Simulation summary

Zn3SbBr3 (space group Pm) / rev-vdW-DF2 / atomic volume: 31 A^3/atom
SnCu2TeSe2 (space group Cmc21) / r²SCAN+rVV10 / atomic volume: 25 A^3/atom
Cs2SnAs2 (space group Ibam) / r²SCAN+rVV10 / atomic volume: 39 A^3/atom; vs lab value: volume 39.40 Å³/atom (diffraction)
Li2C2 (dilithium acetylide) (space group Immm) / HSE06 hybrid DFT / atomic volume: 12 A^3/atom; vs lab value: volume 11.99 Å³/atom (diffraction)
Sr3GeO5 (space group I4/mcm) / r²SCAN0 / atomic volume: 15 A^3/atom
Zr2Sc6N (space group C2/c) / r2SCAN meta-GGA / atomic volume: 22 A^3/atom
Sn3BiLiTe5 (space group R3m) / HSE06 hybrid DFT / atomic volume: 31 A^3/atom
CdHgMg2Se4 (space group I-42m) / r²SCAN+rVV10 / atomic volume: 27 A^3/atom
pyrochlore bismuth tin oxide (space group Fd-3m) / r2SCAN meta-GGA / atomic volume: 14 A^3/atom
RhLaS3 (space group Pnma) / r²SCAN+rVV10 / atomic volume: 19 A^3/atom
ZrLi11Sb5 (space group Cm) / r2SCAN meta-GGA / atomic volume: 21 A^3/atom
gamma-In2Se3 (space group P61) / r²SCAN+rVV10 / atomic volume: 29 A^3/atom; vs lab value: volume 28.22 Å³/atom (diffraction)
In2Mg2SeS4 (space group P-3m1) / HSE06+D3 / atomic volume: 22 A^3/atom
BiMnO5As (space group P-1) / r²SCAN+U / atomic volume: 14 A^3/atom
Cs4O (space group I41/amd) / rev-vdW-DF2 / atomic volume: 77 A^3/atom
In2Sb4Se9 (space group P-3c1) / HSE06+D3 / atomic volume: 27 A^3/atom